With GGA-PBE, we obtain for monoclinic PbSnO3 (lead metastannate) (C2/m, #12) an orientationally averaged effective hole mass (harmonic average) of 1.169 m0.
Calculations on tetragonal ordered Hf0.75Zr0.25O2 (P-4m2, #115) (+2.4% biaxial strain in the (001) plane, other dimensions held) with GGA-PBE yield an electron effective mass m* of 0.98 m0.
Calculations on trigonal ordered Hf0.5Ti0.5S0.5Se1.5 (P3m1, #156) with rev-vdW-DF2 yield an average DOS within approximately ±0.4 eV of the Fermi level of 0.225 states/eV per atom.
With GGA-PBEsol, we obtain for orthorhombic ordered Sn0.5Si0.5O2 (Cmmm, #65) (+1.2% biaxial strain in the (010) plane) an a-axis lattice constant of 6.354 Å, a unit cell dimension b of 6.419 Å, a unit-cell edge length c of 2.992 Å, a density ρ of 5.738 g cm⁻³, a mean NN distance of 1.863 Å and a shortest bond length from O to its first coordination sphere of 1.792 Å.
With HSE06@PBE, we obtain for tetragonal NaAgO (I4/mmm, #139) (started as I-4m2) a calculated energy band gap of 2.4 eV.
With GGA-PBE, we obtain for hexagonal HfWN2 (P-6m2, #187) a ΔHf of -0.8 eV per atom.
Calculations on wurtzite gallium mononitride (+2.4% biaxial strain in the (0001) plane) with SevenNet-0 (machine-learned potential) (remark: without LO-TO splitting) yield a highest Γ-point phonon frequency of 626 1/cm. As measured, unstrained GaN (P63mc) has a highest zone-centre phonon of 692 cm⁻¹ (300 K, inelastic x-ray scattering).
Calculations on hexagonal V6PbGe (P-6m2, #187) with PET-OMAD-S (machine-learned potential) yield a C11 of -19.97 GPa, a C12 of 386.4 GPa, a C13 of 108.9 GPa, a C33 of 297.0 GPa and a C44 of -19.58 GPa.